Computed values

Compound & Symmetry & System & Theory & Remark & Result & experimental value \\
\hline
MoW3S6Se2 & Cm & -0.8% uniaxial strain along [001] & rev-vdW-DF2 & doubtful & conduction-band effective mass 0.52 mₑ & - \\
NaYF4 & R-3m & - & SevenNet-0 (machine-learned potential) & without LO-TO splitting & highest phonon wavenumber at q = 0 (without LO–TO splitting) 433 cm^-1 & - \\
TaV$_3$O$_8$ & Amm2 & +1% strain along [010], no Poisson relaxation & DFT (r2SCAN) & - & density of states N(E) averaged over approximately E$_F$ ± 0.4 eV 0.295 states/eV per atom; spin polarization near the Fermi level 99.93 %; highest spin moment of any atom 1.697 μB & - \\
rock salt BaTe & Fm$\bar{3}$m & - & GW (G0W0@PBE) & - & calculated lowest direct band-gap energy E$_{dir}$ 2.866 eV & - \\
Mg$_3$H$_4$O$_5$ & P$\bar{3}$m1 & - & r2SCAN+rVV10 & - & conduction-band effective mass 0.45 mₑ & - \\
MgF2 & Pa-3 & at 5 GPa & hybrid DFT (HSE06) & - & calculated bandgap energy 9.67 eV & MgF2 (P42/mnm) at ambient pressure: band gap 12.4 eV (reflectance) \\
SnSiO4 & Pmn21 & +0.5% biaxial strain in the (001) plane & DFT (r2SCAN) & - & calculated lowest direct band-gap energy E$_{dir}$ 2.377 eV & - \\
IrCoCuAl & F$\bar{4}$3m & - & DFT (LDA) & doubtful: it includes the strain energy of another functional's geometry & E$_f$ -0.30 eV/atom & - \\
Pb$_3$ZrTi$_2$O$_9$ & Pm & +1.2% biaxial strain parallel to (001) & DFT-PBEsol & - & harmonic average of the effective mass of holes over crystal directions 0.537 mₑ; elastic strain energy 2.095 meV/atom; mean in-plane stress (negative in compression) 2.345 GPa & - \\
Hg$_3$Fe$_4$O$_6$F$_6$ & I$\bar{4}$2m & - & PBE+U & - & E$_f$ -1.28 eV/atom & - \\
ordered InAl$_{0.5}$Ga$_{0.5}$O$_3$ & R3 & pressurized to 3 GPa & DFT-PBEsol & - & volume per atom 10.5 A^3/atom & - \\
MnCoB$_4$ & Pmm2 & +2.4% equibiaxial strain in (001), other strain components zero & DFT-PBEsol & - & density of states N(E) averaged over approximately E$_F$ ± 0.2 eV 0.272 states/eV per atom; mean in-plane stress (negative in compression) 14.69 GPa & - \\